At the DFT-PBEsol level, a V(O)× center (site 1 of 4) in orthorhombic In₃GeO₆ (space group Cmc2₁) (supercell of 40 atoms) shows a density of states within about 0.4 eV of the Fermi level of 0.076 states/eV per atom.

According to DFT-PBEsol, a Si(Pt)× center (site 2 of 2) in monoclinic ordered PtGe₀.₅Si₀.₅ (space group P2₁/m) (vs. pure elements, 32 atoms/cell) has a defect formation energy of 2.54 eV.

At the DFT-PBEsol level, an Al(Ge) center in trigonal Sc₃CoIn₃Ge₂ (space group P31m) (substitution level 1/6) shows a density of states within about 0.4 eV of the Fermi level of 0.423 states/eV per atom.

According to DFT-PBEsol, a (001) surface slab of LaSn (thickness of about 13 Å, with substitution of the outermost La by Ba) has a density of states within about 0.2 eV of the Fermi level of 0.904 states/eV per atom.

According to DFT-r2SCAN, a neutral Al vacancy (site 2 of 4) in InAl2P3 (space group P3m1) (48-atom cell) (remark: doubtful: the moment doesn't fit the electron count, so bands are partly filled on this k-mesh) has a net spin moment of the cell of 1.667 μB and a largest spin moment on one atom of 0.297 μB.

At the r²SCAN+SOC level, a V(Sc)× center (8-fold site) in tetragonal Sc₃Pt₂Au (space group P4/mmm) (supercell of 24 atoms) shows a density of states within about 0.4 eV of the Fermi level of 0.523 states/eV per atom.

According to DFT-PBEsol, Al substituting for Ge (site 2 of 2) in SnGeTe2 (space group Pm) (1 in 8) has a substitution energy of -0.12 eV.

At the DFT-HSE06 level, a 2D sheet of ordered InSe₀.₇₅S₀.₂₅ (remark: doubtful) shows an ionization energy of 6.53 eV.

At the DFT (LDA) level, a 2D sheet of monoclinic MgSn₃O₄ (space group C2/m) (1 layer thick) shows an electron affinity of 2.75 eV.

At the DFT-HSE06 level, a Cu(Si) center in orthorhombic Ir₂Si (space group Pnma) (x_Cu = 25%) shows a density of states within about 0.4 eV of the Fermi level of 0.366 states/eV per atom.

In experiments on bulk UPS (P4/nmm), the band gap is 0 eV (a metal, no gap). According to PBEsol+SOC, the (100) surface of UPS (space group P4/nmm) (3.7 Å film) has a computed band gap of 0.00 eV.

According to DFT-r2SCAN, Bi substituting for Te (site 3 of 3) in BaAg2SiSTe3 (space group P1) (5.56% Bi) has a computed widest gap near the Fermi level of 0.466 eV and a computed gap between filled and empty levels of 0.087 eV.